{"compound": "AgCuZnSiS₄", "space_group": "I-4", "method": "GGA-PBEsol", "elastic constant C13 [GPa]": 70.69, "elastic constant C33 [GPa]": 108.5, "elastic constant C44 [GPa]": 37.86, "Poisson's ratio (Hill average)": 0.346, "longitudinal speed of sound in a polycrystal [km/s]": 5.273, "transverse speed of sound in a polycrystal [km/s]": 2.559}
{"compound": "MnAl", "space_group": "Pm-3m", "system": "+2% biaxial strain in the (111) plane, other dimensions held", "method": "r²SCAN", "density of states within about 0.2 eV of the Fermi level [states/eV per atom]": 0.502, "mean Fermi velocity [10⁵ m/s]": 5.489, "spin polarisation near the Fermi level [%]": -46.43, "largest spin moment on one atom [μB]": 3.489, "energy relative to the unstrained cell [meV/atom]": 10.38, "mean in-plane stress, positive in tension [GPa]": 5.695, "expt.": "unstrained MnAl (τ, P4/mmm): ordered moment 1.94 μB (for Mn)"}
{"compound": "Na₄Ca₄As₃P", "space_group": "P-43m", "method": "optB86b-vdW", "energy of mixing from NaCaP and NaCaAs in the F-43m structure [meV/atom]": 1.545}
{"compound": "KBaAs", "space_group": "F-43m", "method": "PBEsol+D3(BJ)", "mean electron mass [electron masses]": 0.24}
{"compound": "AlAsSiSe", "space_group": "P3m1", "system": "+1% axial strain in the [11-20] direction", "method": "HSE06+D3", "mean transverse strain [%]": -0.344}
{"compound": "MgZrN2", "space_group": "I41/amd", "method": "HSE", "lowest optical phonon at the zone centre (negative if imaginary) [cm⁻¹]": 179.1}
{"compound": "CsMg4PAs2", "space_group": "P4/mmm", "system": "-1% biaxial strain in the (100) plane", "method": "r²SCAN", "energy relative to the unstrained cell [meV/atom]": 1.236, "mean in-plane stress, positive in tension [GPa]": -0.766}
{"compound": "Cu₂Pt₃", "space_group": "P-3m1", "method": "LDA", "remark": "doubtful: it includes the strain energy of another functional's geometry", "energy of formation [eV per atom]": 0.19}
{"compound": "CdZnTe2", "space_group": "Pmm2", "system": "+2% biaxial strain in the (001) plane", "method": "PET-OMat-S (machine-learned potential)", "lowest optical phonon at the zone centre (negative if imaginary) [cm⁻¹]": 29.37}
{"compound": "ordered Mg₀.₂₅Cd₀.₇₅Te", "space_group": "I-42m", "method": "LAK", "energy of formation [eV per atom]": -0.71}
{"compound": "ZnHfN₂", "space_group": "R-3m", "method": "HSE", "computed band gap [eV]": 2.63}
{"compound": "ordered In₀.₂Al₀.₈Sb", "space_group": "I-4", "method": "GGA-PBEsol", "remark": "doubtful", "static permittivity": 14.3}
{"compound": "TaAu₅", "space_group": "C2/m", "method": "r2SCAN+D3(BJ)-ATM", "volume [Å³ per atom]": 17.5}
{"compound": "CsLiZnO₂", "space_group": "P3m1", "method": "r²SCAN", "computed band gap [eV]": 2.44}
{"compound": "HfNb₂N₃", "space_group": "P-6m2", "method": "PBEsol+DMFT", "computed band gap [eV]": 0.00}
{"compound": "Al₄NP₂As", "space_group": "P-4m2", "system": "with the lattice vectors of Ga₄NP₂As", "method": "GGA-PBEsol", "computed band gap [eV]": 0.75}
{"compound": "GaAl₃SbAs₃", "space_group": "R3m", "system": "-3.6% axial strain in the [1-100] direction", "method": "M08-HX", "computed band gap [eV]": 2.56}
{"compound": "Ta₂Hf₂MoP₅", "space_group": "P-6m2", "method": "GGA-PBEsol", "bulk modulus [GPa]": 185}
{"compound": "CdI2-type HfSe₂", "system": "-0.8% axial strain in the [11-20] direction", "method": "r2SCAN+D3(BJ)", "lattice constant a [Å]": 3.741, "lattice constant c [Å]": 6.208, "density [g/cm³]": 7.462, "mean distance to the nearest neighbour [Å]": 2.657, "shortest distance from Se to its first shell of neighbours [Å]": 2.657, "longest distance from Se to its first shell of neighbours [Å]": 2.664, "expt.": "unstrained HfSe2 (P-3m1): density 7.46 g/cm³; unstrained HfSe2 (hexagonal, P-3m1): a = 3.75 Å"}
{"compound": "In₄NAs₂P", "space_group": "R3m", "method": "MS-B86bl", "computed band gap [eV]": 0.00}
{"compound": "β-TaNO", "space_group": "P21/c", "system": "+1.6% biaxial strain in the (010) plane", "method": "rVV10", "computed smallest direct gap [eV]": 2.242, "expt.": "unstrained TaNO (P21/c): smallest direct gap 2.67 eV (powder, optical)"}
{"compound": "ZnTiO₃", "space_group": "Cmc2₁", "method": "optB86b-vdW", "computed band gap [eV]": 2.41, "expt.": "ZnTiO3 (R-3): band gap 3.06 eV"}
{"compound": "CoPdZn₂N", "space_group": "P4/mmm", "method": "MACE-MPA-0 (machine-learned potential)", "elastic constant C44 [GPa]": 36.45, "Poisson's ratio (Hill average)": 0.378, "longitudinal speed of sound in a polycrystal [km/s]": 4.687, "transverse speed of sound in a polycrystal [km/s]": 2.075, "elastic Debye temperature [K]": 300.8}
{"compound": "MgCdZn₅Se₇", "space_group": "R3m", "method": "SCAN+rVV10", "mean electron mass [electron masses]": 0.12}